DFT results

Q: What does DFT-PBEsol give for a (100) surface slab of TiNbO4 (t_film ≈ 10 Å, surface ∥ parent {110}_tet, Se replacing the outermost O)?
A: The work function is 5.09 eV.

Q: What does DFT-PBEsol give for the (010) surface plane of monoclinic NaOH (t_film = 11.8 Å)?
A: The surface energy is 0.41 J/m².

Task: estimate the DFT (LDA) result for rhombohedral Bi2Te2S in No. 160.
Answer: hole mass (harmonic mean over directions) 0.083 m_e

Q: What does PET-OMAD-S (machine-learned potential) give for zinc-blende InP in F-43m?
A: The shear modulus (Hill average) is 31.63 GPa, the Young's modulus (Hill average) is 81.37 GPa, the elastic constant C11 is 90.39 GPa, the elastic constant C12 is 49.94 GPa, the elastic constant C44 is 42.69 GPa and the Poisson's ratio (Hill average) is 0.286.
When it is measured, the shear modulus is 36.5 GPa (zincblende, isotropic polycrystal average), the Young's modulus is 86 GPa, the C11 is 102.2 GPa (zinc-blende, single crystal, 298 K, average of three measurements, ultrasound velocity), the C12 is 57.6 GPa (single crystal, 298 K), the C44 is 45.6 GPa and the Poisson's ratio is 0.369 (zincblende, 300 K, stress and strain within {111} plane; derived from measured elastic constants, ultrasonic wave velocity).

Q: What does PET-OMAD-S (machine-learned potential) give for monoclinic ordered Mg2.5Zn2.5Au in No. 6?
A: The bulk modulus is 54 GPa.

Q: What does vdW-DF-cx give for Nb substituting for Ti in ZrTi2N3 in P-3m1 (1 in 8)?
A: The density of states within about 0.4 eV of the Fermi level is 0.381 states/eV per atom.

Task: estimate the GFN1-xTB (tight binding) result for AlGa3P3As in Amm2.
Answer: volume 22.4 Å³ per atom

Q: What does SevenNet-l3i5 (machine-learned potential) give for monoclinic Ga3Al3As2P4 in No. 8?
A: The bulk modulus is 74 GPa.

Task: estimate the DFT-PBEsol result for the (101) surface plane of tetragonal Cu2Al3 in No. 139 (t_film = 5.4 Å).
Answer: mean distance to the nearest neighbour 2.486 Å, distance between the film's outermost nuclei 4.355 Å and shortest distance between two atoms 2.436 Å

Task: estimate the DFT-PBE result for monoclinic Fe4NiPd3B8 in No. 8.
Answer: energy of mixing from FeNiB2 and FePdB2 in the Pmn21 structure 17.72 meV/atom

Q: What does HSE06@PBE give for a two-dimensional structure of monoclinic SnSSe in No. 12 (3-layer stack)?
A: The electron affinity is 5.08 eV.

Task: estimate the HSE06@PBE result for the (110) surface of CsCl-type CsI in Pm-3m (6.6 Å film).
Answer: electron affinity 1.39 eV
In the lab, CsI (Pm-3m) shows an electron affinity of 0.1 eV.